How well do first-principles methods describe Hg2OCl (C2/c)?

Volume: calculated: r2SCAN 20.75 Å³/atom; r2SCAN+rVV10 20.26 Å³/atom; HSE06 21.07 Å³/atom; PBE 21.91 Å³/atom | experiment: 20.19 Å³/atom (diffraction)
Density: calculated: HSE06 8.92 g/cm³; r2SCAN+rVV10 9.28 g/cm³; PBE 8.58 g/cm³; r2SCAN 9.05 g/cm³ | experiment: 9.31 g/cm³ (terlinguaite, X-ray)